{"compound": "BaHgO2", "space_group": "#166", "method": "HSE06@PBE", "calculated band gap [eV]": 3.9}
{"compound": "NiAl2", "space_group": "#164", "method": "DFT-LDA", "calculated band gap [eV]": 0.0}
{"compound": "AlCu", "space_group": "#59", "method": "WC", "calculated band gap [eV]": 0.0, "measured": "AlCu (body-centered orthorhombic): band gap = 0 eV (metallic, no gap)"}
{"compound": "TaZrC2", "space_group": "P-4m2", "method": "r2SCAN meta-GGA", "calculated band gap [eV]": 0.0}
{"compound": "Cs2AgBiCl6 double perovskite", "method": "GGA-PBEsol", "calculated band gap [eV]": 1.6, "measured": "band gap = 2.77 eV (double perovskite)"}
{"compound": "TiPdGe", "space_group": "#216", "system": "at 10 gigapascals", "method": "GW (G0W0 from PBE)", "calculated band gap [eV]": 0.9}
{"compound": "Li2O", "space_group": "Fm-3m", "method": "PBE0@PBE", "calculated band gap [eV]": 7.4, "measured": "band gap = 8.0 eV"}
{"compound": "MoSi2-type OsAl2", "method": "DFT-LDA", "calculated band gap [eV]": 0.2}
{"compound": "khatyrkite (Al2Cu)", "method": "RPBE", "calculated band gap [eV]": 0.0, "measured": "band gap = 0 eV (Al2Cu type, a metal, no gap)"}
{"compound": "Pt2Si", "space_group": "#139", "system": "(001)-plane biaxial strain: +3%", "method": "revPBE", "calculated band gap [eV]": 0.0}
{"compound": "α-Sn", "space_group": "Fd-3m", "method": "SCAN", "calculated band gap [eV]": 0.0, "measured": "band gap = 0 eV (at an unstated temperature)"}
{"compound": "AlBN2", "space_group": "#160", "system": "(11-20)-plane biaxial strain: -2%", "method": "GGA-PBE", "calculated band gap [eV]": 3.1}
{"compound": "zincblende CdTe", "method": "HSE06@PBE", "calculated band gap [eV]": 1.5, "measured": "band gap = 1.4 eV (298 K, direct)"}
{"compound": "CuPt-ordered InGaP2", "space_group": "#160", "method": "HSE06 hybrid DFT", "calculated band gap [eV]": 1.6, "measured": "band gap = 1.8 eV (spontaneously ordered sample, approximate value)"}
{"compound": "BN", "space_group": "#187", "system": "(0001)-plane biaxial strain: -2%", "method": "HSE06@PBE", "calculated band gap [eV]": 5.8, "measured": "unstrained BN (P-6m2): optical gap = 6.04 eV (deep-UV cryogenic micro-photoluminescence of the exciton)"}
{"compound": "AlBAs2", "space_group": "#115", "system": "uniaxial ε_[100] = +1%, ε_⊥ = 0", "method": "GGA-PBEsol", "calculated band gap [eV]": 0.5}
{"compound": "ferroelectric NaNO2", "system": "(010)-plane biaxial strain: +1%", "method": "HSE06@PBE", "calculated band gap [eV]": 4.3, "measured": "unstrained NaNO2 (Imm2): optical gap = 3.14 eV (single crystal, 298 K, approximate, optical absorption edge)"}
{"compound": "MgAl2O4 spinel", "system": "at 1.5 gigapascals", "method": "PBE+D3", "calculated band gap [eV]": 5.4}
{"compound": "CuIr", "space_group": "#123", "method": "GGA-PBEsol", "calculated band gap [eV]": 0.0}
{"compound": "Nb2CSn", "space_group": "#194", "system": "keeping the Nb2CAs lattice", "method": "r2SCAN meta-GGA", "calculated band gap [eV]": 0.0, "measured": "unstrained Nb2CSn (P63/mmc): band gap = 0 eV (a metal, no gap)"}
{"compound": "Zr3WN4", "space_group": "#221", "method": "GGA-PBE", "calculated band gap [eV]": 0.0}
{"compound": "delafossite LaCuO2", "system": "at 16 gigapascals", "method": "HSE06 hybrid DFT", "calculated band gap [eV]": 4.0}
{"compound": "CdZnS2", "space_group": "#115", "method": "GLLB-SC", "calculated band gap [eV]": 2.8}
{"compound": "rutile-type IrO2", "method": "RPBE", "calculated band gap [eV]": 0.0, "measured": "band gap = 0 eV (rutile, metallic, no gap)"}
{"compound": "Zr2VB6", "space_group": "#166", "method": "r2SCAN meta-GGA", "calculated band gap [eV]": 0.0}
{"compound": "face-centered tetragonal In", "system": "uniaxial [100] strain of -2.4%", "method": "GGA-PBEsol", "calculated band gap [eV]": 0.0, "measured": "unstrained In (I4/mmm): band gap = 0 eV (a metal, no gap)"}
{"compound": "GeSiO4", "space_group": "#82", "method": "r2SCAN meta-GGA", "calculated band gap [eV]": 5.5}
{"compound": "CuGaSe2", "space_group": "#166", "method": "vdW-DF-cx", "remark": "doubtful: the gap is so narrow that the bands may be crossed or inverted", "calculated band gap [eV]": 0.0, "measured": "CuGaSe2 (phase not stated): band gap = 1.72 eV (single crystal, 77 K, lowest critical point, electroreflectance)"}
{"compound": "SrMg2Bi2", "space_group": "#164", "method": "GGA-PBEsol", "calculated band gap [eV]": 0.5}
{"compound": "Al2PSb", "space_group": "#115", "system": "uniaxial ε_[110] = +2.4%, ε_⊥ = 0", "method": "DFT-LDA", "calculated band gap [eV]": 0.6}
{"compound": "α-CsCl", "space_group": "#221", "system": "at 3 gigapascals", "method": "GW (G0W0 from PBE)", "calculated band gap [eV]": 7.5, "measured": "CsCl (CsCl type, Pm-3m) at ambient pressure: band gap = 8.3 eV (mostly low-temperature values)"}
{"compound": "wurtzite InN", "system": "uniaxial [0001] strain of -1%", "method": "r2SCAN+rVV10", "remark": "doubtful: the gap is so narrow that the bands may be crossed or inverted", "calculated band gap [eV]": 0.1, "measured": "unstrained InN (P63mc): band gap = 0.7 eV (300 K, direct)"}